First-principles data

Formula & Space group & System & Theory & Remark & Result & experiment \\
\hline
lithium metagermanate & #36 & - & DSH & - & calculated E$_{g}$ 7.7 eV & optical gap = 6.0 eV \\
Rb2AuCuTe2 & P-6m2 & - & MACE-MPA-0 (machine-learned potential) & - & bulk modulus B 27 GPa & - \\
Ca3NiAl3Si2 & P-62m & - & MACE-MPA-0 (machine-learned potential) & - & cell volume per atom 19 Å³ per atom & - \\
PbCdBr2I2 & C2/m & +1.12% shear strain between [010] and [001] & HISS & - & calculated lowest direct band-gap energy E$_{dir}$ 4.011 eV & - \\
Sc2S3 & Fddd & - & PBEsol & doubtful & average high-frequency dielectric constant 8.550; n$_{∞}$ (orientational average) 2.924 & - \\
RuNiAl2 & Cmmm & - & r2SCAN & - & formation energy -0.8 eV atom⁻¹ & - \\
Ti$_{2}$Mo$_{2}$S$_{5}$Se$_{3}$ & #156 & sheared by +2.25% between the [11-20] and [1-100] axes & r²SCAN+D3(BJ) & - & calculated E$_{g}$ 0.0 eV & - \\
WCu & #2 & - & r2SCAN & - & room-temperature resistivity 23 μΩ-cm & - \\
arsenopyrite-type FeAsTe & - & -3% strain along the [010] axis, no transverse cell relaxation & WC & - & calculated E$_{g}$ 0.7 eV & - \\
Cs$_{4}$AuBr$_{3}$ & #65 & - & vdW-DF-cx & - & cell volume per atom 46 Å³ per atom & - \\
SnGeC$_{3}$Si & #8 & - & r2SCAN & doubtful: the gap is so narrow that the bands may be crossed or inverted & calculated E$_{g}$ 0.1 eV & - \\
Ta$_{3}$Ga$_{2}$B$_{2}$ & #71 & - & GAM & - & cell volume per atom 13 Å³ per atom & - \\
Sr2BiI & R-3m & - & PBEsol & doubtful & average high-frequency dielectric constant 7.593; n$_{∞}$ (orientational average) 2.756 & - \\
Cd$_{4}$Hg$_{2}$Se$_{2}$TeS$_{3}$ & #5 & under 6 GPa & Stillinger-Weber (force field) & without LO-TO splitting & highest optical phonon frequency at Γ 386 cm^-1 & - \\
bismuth sulfoiodide & #156 & - & r²SCAN+D3(BJ) & - & calculated E$_{g}$ 2.2 eV & BiSI (Pnma): band gap = 1.51 eV (powder, diffuse reflectance) \\
In2GaAlSb3As & P1 & -2% biaxial strain in the (001) plane & PBEsol & - & energy relative to the unstrained structure 5.766 meV atom⁻¹; ⟨σ$_{∥}$⟩ (tension positive) -1.585 GPa & - \\
infinite-layer CaCuO$_{2}$ & - & - & r2SCAN & without LO-TO splitting & highest optical phonon frequency at Γ 600 cm^-1 & CaCuO2 (infinite-layer, P4/mmm): highest zone-centre phonon = 573 cm⁻¹ (film, 300 K, infrared reflectivity) \\
LuTaN$_{2}$ & #194 & - & TM & - & average DOS within approximately ±0.2 eV of the Fermi level 0.022 states/eV per atom & - \\
Rb$_{2}$PdS$_{2}$ & #71 & -0.5% uniaxial deformation along [100] & r2SCAN & - & static k value 8 & - \\
HfSnO$_{4}$ & #119 & - & HSE06+BSE & - & refractive index at 589 nm including excitonic effects 2.040 & - \\
CsNaMg$_{2}$As$_{2}$ & #99 & - & r2SCAN & - & cell volume per atom 29 Å³ per atom & - \\
YLuAgO$_{2}$ & #107 & - & rVV10 & doubtful: it includes the strain energy of another functional's geometry & mixing enthalpy with respect to I4/mmm Y$_{2}$AgO$_{2}$ and I4/mmm Lu$_{2}$AgO$_{2}$ 1.880 meV atom⁻¹ & - \\
HgB2C8N8 & P-3m1 & +1.5% biaxial strain in the (0001) plane & rVV10 & - & energy relative to the unstrained structure 0.925 meV atom⁻¹; ⟨σ$_{∥}$⟩ (tension positive) 0.594 GPa & - \\
K$_{2}$HfCl$_{2}$I$_{4}$ & #12 & - & r²SCAN+D3(BJ)-ATM & - & cell volume per atom 36 Å³ per atom & - \\